Task: estimate the an independent-particle absorption spectrum (r2SCAN+rVV10, shifted to HSE06's gap) result for RbIBr2 in Pnma.
Answer: birefringence at 589 nm 0.928, refractive index at 589 nm 2.29 and calculated height of the onset of absorption above the band gap 0.03 eV

Q: What does an independent-particle absorption spectrum (r2SCAN+rVV10, shifted to HSE06's gap) give for Na2CaTeBr2 in I4/mmm?
A: The birefringence at 589 nm is 0.142, the refractive index at 589 nm is 2.04 and the calculated height of the onset of absorption above the band gap is 0.01 eV.

Q: What does an independent-particle absorption spectrum (r2SCAN+rVV10, shifted to HSE06's gap) give for KIBr2 in P4/mmm?
A: The birefringence at 589 nm is 1.770 and the calculated height of the onset of absorption above the band gap is 1.32 eV.

Task: estimate the an independent-particle absorption spectrum (r2SCAN+rVV10, shifted to HSE06's gap) result for SeBr2Cl2 in I-42m.
Answer: birefringence at 589 nm 0.253, refractive index at 589 nm 2.55 and calculated height of the onset of absorption above the band gap 0.17 eV

Task: estimate the DFT-r2SCAN result for Ca(N3)2 in Fddd (gap: own, wavelength: 589, thickness: 500).
Answer: birefringence at 589 nm 0.858 and Abbe number 17.0

Task: estimate the an independent-particle absorption spectrum (r2SCAN+rVV10, shifted to HSE06's gap) result for Sb2SiS4F4 in C2.
Answer: birefringence at 589 nm 0.857, refractive index at 589 nm 2.60 and calculated height of the onset of absorption above the band gap 0.81 eV

Task: estimate the an independent-particle absorption spectrum (r2SCAN, shifted to HSE06's gap) result for antifluorite K2Se in Fm-3m.
Answer: birefringence at 589 nm 0.000, refractive index at 589 nm 1.89 and calculated height of the onset of absorption above the band gap 0.12 eV

Task: estimate the an independent-particle absorption spectrum (r2SCAN+rVV10, shifted to HSE06's gap) result for Sr2Sb2O2S3 in C2/c.
Answer: birefringence at 589 nm 1.163, refractive index at 589 nm 3.04 and calculated height of the onset of absorption above the band gap 0.12 eV

Task: estimate the an independent-particle absorption spectrum (r2SCAN+rVV10, shifted to HSE06's gap) result for CsBr4Cl in P21/m.
Answer: birefringence at 589 nm 0.860, refractive index at 589 nm 2.21 and calculated height of the onset of absorption above the band gap 0.30 eV

Task: estimate the an independent-particle absorption spectrum (r2SCAN+rVV10, shifted to HSE06's gap) result for RbZnSb in P63/mmc.
Answer: birefringence at 589 nm 1.278, refractive index at 589 nm 3.35 and calculated height of the onset of absorption above the band gap 0.02 eV

Task: estimate the an independent-particle absorption spectrum (r2SCAN+rVV10, shifted to HSE06's gap) result for Cs2As3 in Fmmm.
Answer: birefringence at 589 nm 0.956 and calculated height of the onset of absorption above the band gap 0.41 eV

Q: What does an independent-particle absorption spectrum (r2SCAN+rVV10, shifted to HSE06's gap) give for KGa2AsSe2 in P-4m2?
A: The birefringence at 589 nm is 0.001, the refractive index at 589 nm is 2.85 and the calculated height of the onset of absorption above the band gap is 0.12 eV.

Experiment gives Rb2TeCl6 (Fm-3m) a refractive index of 1.867 (powder, at 589 nm, grain immersion in white light).
Task: estimate the an independent-particle absorption spectrum (r2SCAN+rVV10, shifted to HSE06's gap) result for vacancy-ordered double perovskite Rb2TeCl6.
Answer: birefringence at 589 nm 0.000, refractive index at 589 nm 2.10 and calculated height of the onset of absorption above the band gap 0.28 eV

Task: estimate the an independent-particle absorption spectrum (r2SCAN+rVV10, shifted to HSE06's gap) result for Sr3B2Se6 in R-3c.
Answer: birefringence at 589 nm 0.439, refractive index at 589 nm 2.37 and calculated height of the onset of absorption above the band gap 0.27 eV

Experimentally, SnS (orthorhombic) has a refractive index of 3.6 (single crystal, infrared, extrapolated to zero wavelength, excluding lattice and free-carrier parts, infrared reflection).
Task: estimate the an independent-particle absorption spectrum (r2SCAN+rVV10, shifted to HSE06's gap) result for SnS in Cmc21.
Answer: birefringence at 589 nm 0.486, refractive index at 589 nm 4.60 and calculated height of the onset of absorption above the band gap 0.01 eV

Q: What does DFT-r2SCAN give for RhVO4 in I41md (gap: own, wavelength: 589, thickness: 500)?
A: The birefringence at 589 nm is 1.172.

Q: What does an independent-particle absorption spectrum (r2SCAN+rVV10, shifted to HSE06's gap) give for Na2SnI4 in Cmcm?
A: The birefringence at 589 nm is 2.647, the refractive index at 589 nm is 3.44 and the calculated height of the onset of absorption above the band gap is 0.06 eV.

Task: estimate the an independent-particle absorption spectrum (r2SCAN, shifted to HSE06's gap) result for antifluorite K2O.
Answer: birefringence at 589 nm 0.000, refractive index at 589 nm 1.75 and calculated height of the onset of absorption above the band gap 0.51 eV

Task: estimate the an independent-particle absorption spectrum (r2SCAN+rVV10, shifted to HSE06's gap) result for NaInTe2 in I4/mcm.
Answer: birefringence at 589 nm 0.393, refractive index at 589 nm 3.38 and calculated height of the onset of absorption above the band gap 1.00 eV

Task: estimate the an independent-particle absorption spectrum (r2SCAN+rVV10, shifted to HSE06's gap) result for SnWO4 in P213.
Answer: birefringence at 589 nm 0.000, refractive index at 589 nm 2.18 and calculated height of the onset of absorption above the band gap 0.02 eV

Q: What does DFT-r2SCAN give for BaNb2WSe6 in P-6 (gap: own, wavelength: 589, thickness: 500)?
A: The birefringence at 589 nm is 1.475.

Task: estimate the an independent-particle absorption spectrum (r2SCAN+rVV10, shifted to HSE06's gap) result for AuSiP in R3m.
Answer: birefringence at 589 nm 0.052, refractive index at 589 nm 3.95 and calculated height of the onset of absorption above the band gap 0.20 eV

Q: What does an independent-particle absorption spectrum (r2SCAN+rVV10, shifted to HSE06's gap) give for K2SrP6 in P6/mmm?
A: The birefringence at 589 nm is 0.994, the refractive index at 589 nm is 2.95 and the calculated height of the onset of absorption above the band gap is 1.16 eV.

Experimentally, BaO (Fm-3m) has a refractive index of 1.98 (rock-salt, at 589 nm).
Task: estimate the an independent-particle absorption spectrum (r2SCAN, shifted to HSE06's gap) result for rock-salt BaO in Fm-3m.
Answer: birefringence at 589 nm 0.000, refractive index at 589 nm 1.97 and calculated height of the onset of absorption above the band gap 0.24 eV